First-principles data

Task: estimate the DFT (r2SCAN) result for ordered GaP0.8Sb0.2 (R3m, no. 160) (remark: doubtful: the gap is so narrow that the bands may be inverted).
Answer: electron band mass 0.18 mₑ

Task: estimate the SevenNet-l3i5 (machine-learned potential) result for PrTiGe (P4/nmm, no. 129) (+0.8% biaxial strain in the (100) plane).
Answer: average volume per atom 23.1 Å3/atom
When unstrained PrTiGe (P4/nmm) is measured, the volume is 22.24 Å³/atom (diffraction).

Task: estimate the WC result for Pd3Pt3Ge8 (P2/m, no. 10) (remark: doubtful: it includes the strain energy of another functional's geometry).
Answer: enthalpy of formation -0.36 eV/atom

Task: estimate the DFT (PBEsol) result for FeTi2Si2 (C2/m, no. 12).
Answer: average volume per atom 13.7 Å3/atom